Computed values

Calculations on a Sn atom occupying a Tl lattice site in NaMoTl2F6 (sodium molybdenum thallium fluoride) (Fm-3m, #225) (substitution level 1/8) with optB88-vdW (remark: doubtful: the moment doesn't fit the electron count, so bands are partly filled on this k-mesh) yield a calculated widest gap near the Fermi level of 0.880 eV and a calculated gap between filled and empty levels of 0.000 eV.
Calculations on HgZn2S3 (mercury zinc sulfide) (Cm, #8) with DFT-HSE06 yield a calculated widest gap near the Fermi level of 2.044 eV and a calculated gap between filled and empty levels of 2.044 eV.
Calculations on Si substituting for In in InGaF6 (R-3) (1 in 4) with DFT-HSE06 yield a calculated widest gap near the Fermi level of 6.385 eV and a calculated gap between filled and empty levels of 0.000 eV.
As measured, undoped CdS (hexagonal) has a band gap of 2.5 eV (direct, bulk). With DFT-HSE06, we obtain for W substituting for Cd in rock-salt CdS (Fm-3m) (1 in 16) (remark: doubtful: the moment doesn't fit the electron count, so bands are partly filled on this k-mesh) a calculated widest gap near the Fermi level of 0.439 eV, a calculated gap between filled and empty levels of 0.000 eV, a net spin moment of the cell of 3 μB and a largest spin moment on one atom of 2.056 μB.
Calculations on a Ga atom occupying a Cd lattice site (site 1 of 5) in Cd5SSe4 (Cm, #8) (substitution level 1/15) with PBEsol+D3(BJ) yield a calculated widest gap near the Fermi level of 0.433 eV and a calculated gap between filled and empty levels of 0.000 eV.
Calculations on a Ge atom occupying an As lattice site in CoAsO4 (Imma, #74) (substitution level 1/4) with DFT-HSE06 yield a calculated widest gap near the Fermi level of 3.023 eV, a calculated gap between filled and empty levels of 0.000 eV, a net spin moment of the cell of 1 μB and a largest spin moment on one atom of 0.126 μB.
Calculations on In3Ga2As2Sb3 (C2) with r²SCAN50 (remark: doubtful) yield a calculated widest gap near the Fermi level of 2.314 eV and a calculated gap between filled and empty levels of 2.314 eV.
Calculations on Gd6MoO12 (gadolinium molybdenum oxide) (R-3, #148) with DFT-HSE06 yield a calculated widest gap near the Fermi level of 3.191 eV, a calculated gap between filled and empty levels of 3.191 eV and a largest spin moment on one atom of 6.910 μB.
With SCAN0, we obtain for MgAg2MnO4 (magnesium silver manganese oxide) (P2/m, #10) a calculated widest gap near the Fermi level of 2.411 eV, a calculated gap between filled and empty levels of 2.411 eV and a largest spin moment on one atom of 3.016 μB.
In experiments on undoped AgGaO2 (3-layer polytype, R-3m), the band gap is 2.5 eV (powder, diffuse reflectance). Calculations on Hg substituting for Ag in α-AgGaO2 (R-3m) (14.3% Hg) with DFT-HSE06 yield a calculated widest gap near the Fermi level of 1.105 eV and a calculated gap between filled and empty levels of 0.000 eV.
With HSE06+D3(BJ), we obtain for a neutral S vacancy (3-fold site) in AlPS4 (C2/m, #12) (48 atoms per supercell) a calculated widest gap near the Fermi level of 2.736 eV and a calculated gap between filled and empty levels of 2.736 eV.
Calculations on neutral antisite Si on the C sublattice in RbLaSiC4N8 (I-4, #82) (30 atoms per supercell) with DFT-HSE06 yield a calculated widest gap near the Fermi level of 4.377 eV and a calculated gap between filled and empty levels of 4.377 eV.
With DFT (LDA), we obtain for Ga substituting for Si in BaAu2SiSe4 (I222) (1 in 4) a calculated widest gap near the Fermi level of 0.575 eV and a calculated gap between filled and empty levels of 0.000 eV.
When undoped LuPO4 (I41/amd) is measured, the optical gap is 8.6 eV (host exciton creation energy). Calculations on a neutral Li interstitial defect in scheelite LuPO4 (24 atoms per supercell) with r²SCAN+D3(BJ) yield a calculated widest gap near the Fermi level of 6.420 eV and a calculated gap between filled and empty levels of 0.000 eV.
Calculations on Na2BiSbTe4 (P2/m, #10) with DFT (LDA) yield a calculated widest gap near the Fermi level of 0.791 eV and a calculated gap between filled and empty levels of 0.791 eV.
When undoped ScCuO2 (3-layer polytype, R-3m) is measured, the optical gap is 3.88 eV (powder, UV-vis absorption spectra). Calculations on Ti substituting for Sc in delafossite ScCuO2 (R-3m) (1 in 13) with r²SCAN+D3(BJ)-ATM (remark: doubtful: the run may have ended in a false, metastable or unconverged electronic or spin state) yield a calculated widest gap near the Fermi level of 1.933 eV and a calculated gap between filled and empty levels of 0.000 eV.